Calculated properties

* ordered Sn0.2Si0.8 (Cm): GLLB-SC CBM effective mass 0.26 m_0
* Mg5Se2Te3 (Cm): r²SCAN CBM effective mass 0.21 m_0
* rock-salt tin telluride: PBEsol ρ_calc 6.614 g/cc, average nearest-neighbor distance ⟨dNN⟩ 3.139 Å, unit-cell parameter a 6.277 Å, mean distance between the tin site and the 6 closest atoms 3.139 Å [expt.: density = 6.48 g/cm³, a = 6.313 Å (300 K)]
* TaBiSn2O6 (Fm-3m): MACE-MPA-0 (machine-learned potential) volume per atom 15.7 Å³ per atom
* VAgRbF6 (Imma): PBE+U maximum atom-resolved spin moment 1.220 μ_B
* MoSnO5 (Amm2), under 10 GPa pressure: LDA computed energy gap 0.00 eV
* Pd2NiPtGe4 (Pm), -2.4% biaxial strain in the (001) plane, other dimensions held: SevenNet-0 (machine-learned potential) elastic strain energy 16.64 meV atom⁻¹, average of the two in-plane principal stresses (tension taken as positive) -7.467 GPa
* TlNaH4N2 (Pm), under 3 GPa pressure: LDA computed energy gap 1.07 eV
* ZrNbS2Te2 (P-6m2): rVV10 computed energy gap 0.00 eV
* K3As (potassium arsenide) (Fm-3m): PET-MAD-S 1.6 (machine-learned potential) (remark: without LO-TO splitting) highest Γ-point phonon frequency 126 cm⁻¹
* rock-salt sodium bromide: HSE06@PBE computed energy gap 5.31 eV [expt.: band gap = 7.5 eV (NaCl structure, approximate value)]
* cubic strontium cobaltite, +0.5% (001) biaxial strain: RPBE magnetic moment 0.48 μ_B/atom [expt.: SrCoO3 (Pm-3m): net moment = 0.5 μB/atom (on a bulk sample)]
* ordered Mg0.5Cd0.5 (Pm-3m): PBEsol volume per atom 20.6 Å³ per atom [expt.: Mg0.5Cd0.5 (Pmma): volume = 21.31 Å³/atom (diffraction)]
* Mn3RuO8 (Pm), -0.8% uniaxial deformation along [100]: PBEsol (remark: not the ground state; doubtful) magnetic moment 0.59 μ_B/atom
* Tl2O (thallium(I) oxide), 2D form, isotropic in-plane strain of -3%: HSE06@PBE computed energy gap 1.25 eV
* HfGeSi2O8 (C2): r²SCAN (remark: doubtful) hole effective mass (harmonic mean over directions) 2.985 m_0
* PbSiCSn (Cm), at 0.5 GPa: AM05 DOS within ~0.4 eV of EF 0.326 states/eV per atom
* Ti2P4S (P-6m2): PET-MAD-S 1.6 (machine-learned potential) (remark: without LO-TO splitting) highest Γ-point phonon frequency 466 cm⁻¹
* SnSi5 (Imm2), at 0.5 GPa: PBEsol (remark: doubtful: the gap is so narrow that the bands may be inverted) hole effective mass (harmonic mean over directions) 0.191 m_0
* HfTi4S3Se7 (P3m1), +2.4% biaxial strain in the (0001) plane: PBEsol DOS within ~0.4 eV of EF 0.266 states/eV per atom
* CrNbCSi (P4/mmm): PBE formation enthalpy 0.21 eV/atom
* Na6PBi (R-3m), +3.6% biaxial (0001) strain at constant perpendicular cell length: PBE+D3(BJ) elastic strain energy 11.55 meV atom⁻¹, average of the two in-plane principal stresses (tension taken as positive) 2.040 GPa
* rhombohedral chromium tribromide, -0.5% (0001) biaxial strain: rev-vdW-DF2 hole effective mass (harmonic mean over directions) 2.790 m_0, maximum atom-resolved spin moment 2.901 μ_B, elastic strain energy 0.358 meV atom⁻¹, average of the two in-plane principal stresses (tension taken as positive) -0.373 GPa [expt.: unstrained CrBr3 (rhombohedral layered, R-3): ordered moment = 2.74 μB (for Cr, 6 K, neutron powder diffraction)]
* In2PBr (P-6m2): rev-vdW-DF2 volume per atom 35.1 Å³ per atom
* In5PAs2Sb2 (Imm2): SevenNet-l3i5 (machine-learned potential) formation enthalpy -0.18 eV/atom
* ScLaN2 (P4/mmm), keeping the LaLuN2 lattice: LDA (remark: doubtful: differences from other cells or methods may come from unequal k-meshes, smearings or other settings) lowest q = 0 optical phonon frequency ν_opt (minus sign if imaginary) -476.9 cm⁻¹
* ordered ZrS1.5Se0.5 (P3m1): PET-OMAD-S (machine-learned potential) (remark: doubtful: it includes the strain energy of another functional's geometry) formation enthalpy -1.52 eV/atom
* FeNi2ZnAl2 (Pm): PBE formation enthalpy -0.41 eV/atom
* Sn3ZrO6 (P4/mmm): PBEsol computed Eg^dir 1.717 eV
* ReZrSe4 (P-6m2): PBE+D3(BJ) volume per atom 21.8 Å³ per atom
* MnSe (R-3m), +1% biaxial strain in the (0001) plane: PBE volume per atom 19.8 Å³ per atom [expt.: unstrained MnSe (P63mc): volume = 24.70 Å³/atom (diffraction)]
* ordered Sn0.5Ge0.5C7 (P-4m2), -1% (001) biaxial strain: MACE-MPA-0 (machine-learned potential) elastic strain energy 1.992 meV atom⁻¹, average of the two in-plane principal stresses (tension taken as positive) -4.314 GPa